First-principles data

TiHf₇C₆N₂ (Cm); rMS-RPBEl; density of states within about 0.4 eV of the Fermi level: 0.146 states/eV per atom
Al₄In₃AsSb₆ (Cm), Al-site Sn (site 3 of 4), substitution level 1/12; HSE06; calculated widest gap near the Fermi level: 0.343 eV; calculated gap between filled and empty levels: 0.000 eV
Pt₃SrP (C2/m), neutral native Pt interstitial, 30-atom simulation cell, with respect to the elemental phases; WC (remark: doubtful: it includes the strain energy of another functional's geometry); formation energy: 0.84 eV
Y5PdAl4 (P4/mmm), neutral Y vacancy (site 1 of 3), 40-atom cell; r2SCAN; mean outward shift of the defect site's first shell of neighbours: -0.487 Å; largest shift of a host atom: 0.488 Å
Co₂Ge₃O₈ (110) (C2/m), 14.7 Å thick; r2SCAN+rVV10; ionization energy: 6.16 eV
chalcopyrite ZnSiP₂ (I4̄2d); PBEsol; bulk modulus: 93 GPa; vs measured: bulk modulus 97.5 GPa (powder)
NiPtBi2 (P-3m1); mBEEF (remark: doubtful: it includes the strain energy of another functional's geometry); formation energy: -0.22 eV per atom
CuNiCo (100) (P4/nmm), 6.2 Å thick; rev-vdW-DF2; work function: 4.75 eV
Ti₄C₂SbP (P6̄m2), Sb-site Ge, substitution level 1/4; PBEsol; substitution energy: -0.63 eV
Al₄Mg₂Sr₃ (110) (C2/m), 8.8 Å thick; BEEF-vdW; work function: 3.23 eV
FeSi (Pm3̄m), Fe-site In, substitution level 1/16; rSCAN; density of states within about 0.4 eV of the Fermi level: 0.641 states/eV per atom
Ti2Co4Al3 (P-3m1), Sn substituting for Al (14-fold site), 1 in 12; PBEsol; lattice constant a: 4.100 Å; lattice constant c: 7.743 Å; mean distance from the doped site to its 14 nearest neighbours: 2.793 Å; change in volume per atom: 1.674 %
CuPdLaCa (F4̄3m), La-site Lu, substitution level 1/8; r2SCAN; lattice constant a: 7.147 Å; mean distance from the doped site to its 8 nearest neighbours: 2.927 Å; change in volume per atom: -1.623 %
ζ′-SnAu₅; OFR2; density of states within about 0.4 eV of the Fermi level: 0.276 states/eV per atom
Ni₃BaP₂ (100) (C2/m), 19.8 Å thick; r2SCAN+rVV10; density of states within about 0.2 eV of the Fermi level: 0.683 states/eV per atom
Hf3RhCu2, (110) film, about 9 Å thick ({110} on the underlying cubic axes); PBEsol; work function: 4.00 eV